First-principles data

crystal & symmetry & functional & shear modulus of elasticity [GPa] & elastic modulus [GPa] & expt. \\
\hline
4H-GaSb & - & DFT (r2SCAN) & 35 & 86 & GaSb (F-43m): shear modulus 34.2 GPa (isotropic average of measured elastic constants); GaSb (zincblende, F-43m): Young's modulus 88 GPa (isotropic polycrystal average) \\
ZrNbMn2FeSi & Cmc21 & DFT (r2SCAN) & 99 & 244 & - \\
titanium tungsten nitride (Ti$_{2}$W$_{3}$N$_{5}$) & Ama2 & DFT (r2SCAN) & 260 & 632 & - \\
Zr-Pd-Cu-Sn compound Zr$_{13}$Pd$_{10}$Cu$_{3}$Sn$_{13}$ & P1 & DFT (r2SCAN) & 60 & 156 & - \\
rhenium carbide (Re$_{3}$C$_{2}$) & P6$_{3}$/mmc & DFT (r2SCAN) & 276 & 681 & - \\
Ca-Y-Ni-Ga compound CaYNi$_{2}$Ga$_{2}$ & P4mm & DFT (PBEsol) & 32 & 84 & - \\
sodium chromium titanium oxide (NaCrTiO$_{4}$) & P2$_{1}$/c & DFT (r2SCAN) & 94 & 235 & - \\
MnSbO$_{4}$ & Cmmm & r2SCAN+U & 83 & 212 & - \\